Q: What does PBEsol give for the point defect Br_{S} (next to 6 Zr) in ZrWCS [P-6m2, No. 187] (site fraction 1/8)?
A: The ΔE_sub is 2.08 eV.

Q: What does vdW-DF-cx give for the MoRuAl4 (100) surface [Cmmm, No. 65] (4.5 Å slab)?
A: The mean density of states in a window of roughly ±0.2 eV centred on EF is 0.925 states/eV per atom.

As measured, bulk CdI2 (P63mc) has a band gap of 3.47 eV (an indirect gap, at an unstated temperature, from the absorption edge).
Q: What does PBE+D3(BJ) give for a 2D sheet of 4H-CdI2 (2-layer stack)?
A: The computed energy band gap is 2.31 eV.

Task: estimate the PBEsol result for CoPtAl2 [P21, No. 4].
Answer: mean atomic volume 13.2 A^3/atom

Task: estimate the SevenNet-l3i5 (machine-learned potential) result for TiBiFeRuO6 [R3, No. 146].
Answer: mean atomic volume 12.2 A^3/atom

Q: What does LDA give for a (010) film of CoFe (about 12 Å thick ({110} on the underlying cubic axes), with W for the outermost Fe)?
A: The mean density of states in a window of roughly ±0.2 eV centred on EF is 1.321 states/eV per atom, the spin polarization ratio near the Fermi energy is -39.86 % and the maximum spin magnetic moment on a single atom is 2.485 μB.

Q: What does PBE+D3(BJ) give for the point defect V_{Bi}^{×} in TlBi2 [P6/mmm, No. 191] (36-atom supercell)?
A: The mean density of states in a window of roughly ±0.4 eV centred on EF is 0.434 states/eV per atom.

Task: estimate the PBEsol result for the point defect Si_{As} (site 2 of 2) in KNaMg2As2 [Pmm2, No. 25] (-1.5% (100) epitaxial strain, dopant fraction 1/8).
Answer: ΔE_sub 2.37 eV

Q: What does PBEsol give for the (110) surface of HfTiC2 [P4/mmm] (11.2 Å film)?
A: The computed energy band gap is 0.00 eV.

Task: estimate the GFN1-xTB (tight binding) result for ZrGeSi4N8 [Pm, No. 6].
Answer: mean atomic volume 12.0 A^3/atom

Task: estimate the HSE06@PBE result for a 2D sheet of InGaSSe [R3m, No. 160] (2-layer stack).
Answer: computed energy band gap 1.92 eV

Q: What does PET-OMat-S (machine-learned potential) give for the CoNiCu (11-20) surface [P3m1, No. 156] (3.7 Å slab)?
A: The surface energy γ is 2.19 J/m².

Q: What does LDA give for K3S2O [P3, No. 143]?
A: The formation enthalpy is -1.30 eV per atom.

Q: What does LDA give for a 2D sheet of MoSSe?
A: The ionization energy is 5.69 eV.

Q: What does rev-vdW-DF2 give for N substituting for C (site 5 of 5) in Al4HfZrC5 [Cm] (1 in 15)?
A: The mean density of states in a window of roughly ±0.4 eV centred on EF is 0.127 states/eV per atom.

Q: What does LDA give for a 2D sheet of 1T-VS2 (4-layer stack)?
A: The computed energy band gap is 0.00 eV.

Task: estimate the PBE result for the point defect V_{Si}^{×} in W2SiGe [Pmm2, No. 25] (32-atom supercell).
Answer: mean density of states in a window of roughly ±0.4 eV centred on EF 0.453 states/eV per atom

Task: estimate the LDA result for a thin (001)-oriented layer of TiRuGe (~12 Å thick, indexed on the ordered crystal's axes, outermost Ti replaced by Ta).
Answer: mean density of states in a window of roughly ±0.2 eV centred on EF 0.604 states/eV per atom

Task: estimate the HSE06 result for the Sr2CaF6 (11-20) surface [P-3m1, No. 164] (7.9 Å slab).
Answer: computed minimum direct band gap 7.214 eV

Task: estimate the PBEsol result for the (010) surface of WRuO4 [Cmmm] (13.7 Å film).
Answer: average nearest-neighbor distance 1.944 Å, slab thickness between the outermost nuclei 13.00 Å and smallest interatomic separation 1.921 Å

Task: estimate the PBEsol result for the point defect V_{C}^{×} in Si2Ge5C [P3m1, No. 156] (32 atoms per supercell, pure elements as reference).
Answer: energy of formation -1.25 eV

Task: estimate the PET-OMAD-S (machine-learned potential) result for the Cu3Au-type AuAg3 (111) surface (7.2 Å slab).
Answer: surface energy γ 1.01 J/m²

Task: estimate the PBE+D3 result for the Al2PAs (11-20) surface [R3m, No. 160] (9.9 Å slab) (remark: doubtful: it includes the strain energy of another functional's geometry).
Answer: surface energy γ 0.99 J/m²

Task: estimate the LDA result for a 2D sheet of CuSnS2 [P4mm, No. 99] (5-layer stack) (remark: doubtful).
Answer: work function 5.83 eV

Q: What does PBE give for the (11-20) surface of GaSe [P63/mmc] (3.8 Å film)?
A: The surface energy γ is 0.15 J/m².

Q: What does PBE give for SiGe7 [R3, No. 146]?
A: The mean atomic volume is 21.5 A^3/atom.

Q: What does WC give for VO2 [Pnma, No. 62]?
A: The net magnetization is 0.33 μB/atom.

Q: What does mBJ give for a neutral Al vacancy in ScInAlN3 [P3m1] (24-atom cell)?
A: The total magnetic moment per cell is 3 μB and the maximum spin magnetic moment on a single atom is 0.456 μB.

As measured, MgF2 (P42/mnm) has an optical gap of 11.8 eV (single crystal, approximate one-photon absorption edge).
Task: estimate the LDA result for rutile MgF2 [P42/mnm, No. 136].
Answer: computed energy band gap 6.78 eV

Task: estimate the r²SCAN result for the (010) surface of ScIn2Cu3O6 [C2/m] (9.8 Å film).
Answer: ionization energy 4.36 eV

Task: estimate the r²SCAN+SOC result for the VW3 (010) surface [Cmmm, No. 65] (8.9 Å slab).
Answer: work function 4.87 eV

Task: estimate the LDA result for a sheet of InGaSe2 [R3m] (3 layers) (remark: doubtful).
Answer: electron affinity (EA) 4.80 eV